[MACE-MPA-0+D3(BJ) (machine-learned potential)] BiSbI6 in P312, trigonal, two-dimensional structure, 3-layer: cleavage energy = 0.2 J m⁻²
[PET-OMAD-S (machine-learned potential)] BaPtP in P2_13, cubic, neutral platinum vacancy defect (Vac_Pt), relative to the pure elements, supercell of 24 atoms: formation energy E_f = 1.8 eV
[MACE-MPA-0 (machine-learned potential)] FeCoSi4 in R-3m, (11-20) surface, 7.6 Å film: surface energy σ = 1.5 J m⁻²
[hybrid DFT (HSE06)] diamond cubic silicon(110) slab in Fd-3m, cubic, 9.7 Å thick hydrogen-passivated film: calculated energy gap = 1.7 eV; vs measured: bulk Si (Fd-3m): band gap = 1.11 eV (300 K)
[MACE-MPA-0 (machine-learned potential)] PtPdTe2Se2 in Pm, monoclinic, tellurium-site iodine (I_Te) (next to 2 Pd and 1 Pt), 1-in-8 replacement: ΔE_sub = 0.4 eV
[DFT (PBEsol)] rutile chromium dioxide in P4_2/mnm, tetragonal: lattice parameter a = 4.395 angstrom, unit-cell edge length c = 2.889 angstrom; vs measured: a = 4.41, c = 2.91 Å (tetragonal)
[r2SCAN+rVV10] CdI2-type hafnium diselenide, two-dimensional structure, 2-layer: electron affinity (EA) = 5.1 eV
[DFT (PBE)] CdI2-type germanium diiodide, two-dimensional structure, 1-layer-thick film: electron affinity (EA) = 3.7 eV
[DFT-LDA] 9R lithium, neutral lithium self-interstitial (Li_i), supercell size: 48 atoms: density of states N(E) averaged over approximately E_F ± 0.4 eV = 0.452 states/eV per atom
[DFT (PBE)] B1 scandium nitride(001) slab, t_film = 8.9 Å (remark: doubtful: so small a gap may close between the k-points): calculated energy gap = 0.1 eV; vs measured: bulk ScN (Fm-3m): band gap = 0.9 eV
[PW91] PdNi(10-10) slab in R-3m, rhombohedral, t_film = 6.1 Å: magnetic moment = 0.5 μ_B/atom
[HSE06@PBE] ordered In0.2Ga0.6Al0.2N in Cm, monoclinic, neutral gallium vacancy defect (Vac_Ga) (site 1 of 3), supercell size: 30 atoms: calculated occupied-unoccupied gap = 0.718 eV, total spin moment per cell = 3 Bohr magnetons, highest spin moment of any atom = 0.230 Bohr magnetons
[DFT (PBEsol)] IrCo2Ga3 in P4/mmm, tetragonal, neutral iridium vacancy defect (Vac_Ir), relative to the pure elements, supercell of 24 atoms: formation energy E_f = 0.7 eV
[PW91] HgMg5S4Se2 in Cm, monoclinic: orientationally averaged effective hole mass (harmonic average) = 0.581 m_e
[DFT-LDA] FeMn in Pm-3m: cell volume per atom = 10 Å^3/atom
[DFT (r2SCAN)] ordered Ga0.25Al0.75Sb in Amm2, orthorhombic: D_calc = 4.504 g/cm^3, average nearest-neighbor distance = 2.669 angstrom, lattice parameter a = 4.365 angstrom, unit-cell edge length b = 8.730 angstrom, unit-cell edge length c = 12.34 angstrom, average bond length from Sb to its 4 closest atoms = 2.673 angstrom
[DFT (PBEsol)] TiMoN2 in P-3m1, trigonal: Fermi velocity averaged over the Fermi surface = 3.708 10⁵ m/s
[WC] Ba2SnO4 (barium orthostannate) in I4/mmm, tetragonal: cell volume per atom = 17 Å^3/atom; vs measured: volume = 16.17 Å³/atom (diffraction)
[PW91] zinc-blende gallium nitride(110) slab, t_film = 6.4 Å: calculated energy gap = 1.6 eV; vs measured: bulk GaN (β, F-43m): band gap = 3.23 eV (300 K, direct)
[DFT (PBEsol)] W2ReO9 in P-3m1, trigonal, tungsten-site tantalum (Ta_W), 25% Ta doping: density of states N(E) averaged over approximately E_F ± 0.4 eV = 0.112 states/eV per atom
[DFT-LDA] TaVN2 in P-6, hexagonal: cell volume per atom = 10 Å^3/atom
[DFT (PBEsol)] ordered PtNi3Ge0.5Si1.5 in Pm, monoclinic (remark: doubtful: the average over energy may be far from the value at the Fermi level itself, and can even change the other way): density of states N(E) averaged over approximately E_F ± 0.4 eV = 0.382 states/eV per atom
[DFT (PBE)] TiTaRu2(100) slab in Pmma, orthorhombic, t_film = 4.4 Å: work function φ = 4.3 eV
[DFT (PBEsol)] MoSi2-type Au2Al(001) slab in I4/mmm, tetragonal, t_film = 4.4 Å: surface energy σ = 1.3 J m⁻²